Simulation summary

Task: estimate the GGA-PBE result for Mg2Zn2S3Se in Amm2.
Answer: E_form -1.06 eV/atom

Q: What does GGA-PBE give for TiTaNb4N6 in P3m1?
A: The DOS within ~0.4 eV of EF is 0.288 states/eV per atom.

Q: What does GGA-PBEsol give for the (010) surface of InAlO3 in Cc (12.1 Å film)?
A: The ionization potential (IP) is 6.61 eV.

Task: estimate the HSE result for a (10-10) film of AlAs (about 14 Å thick, with Sb for the outermost As).
Answer: calculated electronic band gap 1.20 eV

Q: What does LAK give for CoRh2O4 in I41/amd?
A: The maximum site-projected spin moment is 2.620 μ_B.
Experiment gives CoRh2O4 (cubic spinel, Fd-3m) an ordered moment of 3.11 μB (for Co, 4 K, neutron powder diffraction).

Q: What does DFT-LDA give for a two-dimensional structure of 1T-TiSe2 in P-3m1 (number of layers: 2)?
A: The DOS within ~0.2 eV of EF is 0.281 states/eV per atom.

Task: estimate the GGA-PBE result for Si(Ga) in zinc-blende GaP (sublattice concentration 1/16).
Answer: a-axis length 5.498 Å, ⟨d⟩ from the doped site to its 4 NNs 2.300 Å and volume change per atom -0.401 %

Q: What does GGA-PBE give for Va(Se)⁰ (next to 3 Hf) in HfSn2S4Se2 in P3m1 (36-atom supercell, referenced to the pure elements) (remark: doubtful: it includes the strain energy of another functional's geometry)?
A: The E_f is 3.61 eV.

Q: What does revPBE give for Va(Si)⁰ (site 3 of 5) in ordered Sn0.125Si0.875 in Cmm2 (supercell size: 24 atoms, chemical potential limit: Sn-rich) (remark: doubtful: it includes the strain energy of another functional's geometry)?
A: The E_f is 3.28 eV.

Q: What does PET-OMat-S (machine-learned potential) give for the (11-20) ordered Ta0.5Nb0.5N surface in P-6m2 (10.3 Å thick layer)?
A: The E_surf is 2.21 J/m2.

Q: What does GGA-PBE give for Ge substituting for Sb in rhombohedral Sb in R-3m (12.5% Ge) (remark: doubtful)?
A: The DOS within ~0.4 eV of EF is 0.318 states/eV per atom.

Task: estimate the r²SCAN result for the (11-20) ordered In0.5Al0.5P0.5Sb0.5 surface in P3m1 (4.3 Å thick layer).
Answer: E_vac − E_CBM 3.63 eV

Task: estimate the GGA-PBEsol result for the (11-20) AuInTe2 surface in R3m (9.1 Å thick layer).
Answer: ionization potential (IP) 5.04 eV

Q: What does r²SCAN give for the (001) surface of CoWP in Pnma (6.7 Å film)?
A: The DOS within ~0.2 eV of EF is 0.553 states/eV per atom.

Q: What does r²SCAN give for P(S) in ordered In0.5Ga0.5S0.25Se0.75 in P3m1 (sublattice concentration 1/4) (remark: doubtful: the moment doesn't fit the electron count, so bands are partly filled on this k-mesh)?
A: The net spin magnetic moment per cell is 0.556 μ_B and the maximum site-projected spin moment is 0.080 μ_B.

Task: estimate the GGA-PBEsol result for In3PSb2 in Pmm2.
Answer: E_form -0.08 eV/atom

Q: What does GGA-PBEsol give for the (1 0 1) Ba3In2O6 surface in I4/mmm (12.4 Å thick layer)?
A: The calculated electronic band gap is 1.04 eV.
When bulk Ba3In2O6 (tetragonal, I4/mmm) is measured, the band gap is 2.8 eV (powder).

Q: What does GGA-PBEsol give for Ni substituting for Co in CaCo2As2 in I4/mmm (1 in 10)?
A: The DOS within ~0.4 eV of EF is 0.651 states/eV per atom, the spin polarization P close to the Fermi level is 0.02 %, the net spin magnetic moment per cell is 6.271 μ_B and the maximum site-projected spin moment is 0.678 μ_B.

Q: What does HSE06@PBE give for BiSeI in Pnma?
A: The calculated electronic band gap is 2.21 eV.
When BiSeI (Pnma) is measured, the optical gap is 1.28 eV (optical absorption).

Task: estimate the DFT-LDA result for Va(N)⁰ (next to 1 Ga and 3 In) in ordered In0.5Ga0.5N in P3m1 (36-atom supercell, referenced to the pure elements).
Answer: E_f 1.91 eV

Q: What does DFT-LDA give for Va(Se)⁰ (next to 2 Bi and 4 Sc) in a sheet of BiSc3Se2Te3S (20-atom supercell, referenced to the pure elements) (remark: doubtful: it includes the strain energy of another functional's geometry)?
A: The E_f is 3.12 eV.

Q: What does PET-OMat-S (machine-learned potential) give for AlB3N2As2 in Imm2 (remark: doubtful: it relaxed to a cell whose proportions differ from the given one's by over 8%)?
A: The E_form is -0.02 eV/atom.

Task: estimate the GGA-PBE result for Na(Mg) (next to 12 Mg) in Mg7V in Fm-3m (dopant: Na, 3.57%) (remark: not the ground state).
Answer: DOS within ~0.4 eV of EF 0.640 states/eV per atom, spin polarization P close to the Fermi level 4.54 %, net spin magnetic moment per cell 11.03 μ_B and maximum site-projected spin moment 2.563 μ_B

Q: What does GGA-PBEsol give for the (1 1 0) Cr3Si surface in Fm-3m (4.0 Å thick layer) (remark: doubtful)?
A: The total magnetic moment per atom is 0.48 Bohr magnetons per atom.

Q: What does r²SCAN give for Va(Mo)⁰ (site 1 of 2) in TaWMo2P4 in Amm2 (calculated in a cell of 24 atoms)?
A: The average outward relaxation of the first-neighbor shell around the defect is -0.039 Å and the maximum atomic displacement in the host lattice is 0.069 Å.

Q: What does DFT-LDA give for the (110) surface of SrMgScCd in P4mm (5.2 Å film)?
A: The average nearest-neighbour interatomic distance is 2.923 Å, the film thickness (nucleus to nucleus) is 3.103 Å and the min. internuclear distance is 2.758 Å.

Task: estimate the CHGNet 0.3.0 (machine-learned potential) result for CsO in Immm.
Answer: mean atomic volume 27.3 Å^3/atom
In experiments on CsO (Immm), the volume is 26.11 Å³/atom (diffraction).

Task: estimate the PET-OMat-S (machine-learned potential) result for Ta(i)⁰ in Ta2Se5 in Pbam (supercell size: 28 atoms, chemical potential limit: Se-rich).
Answer: E_f 2.95 eV

Q: What does PET-MAD-S 1.6 (machine-learned potential) give for the (10-10) Pd2As surface in P-62m (17.3 Å thick layer)?
A: The E_surf is 0.96 J/m2.

Q: What does DFT-LDA give for PbSi3CGe3 in Cm (remark: doubtful)?
A: The DOS within ~0.2 eV of EF is 0.055 states/eV per atom.

Q: What does GGA-PBE give for Mg2TiGeO6 in R3?
A: The conduction-band effective mass is 1.35 m_0.

Task: estimate the GGA-PBE result for Va(P)⁰ (site 1 of 3) in ordered In0.5Ga0.5P0.5As0.5 in P1 (calculated in a cell of 24 atoms).
Answer: calculated energy gap between occupied and unoccupied states 0.000 eV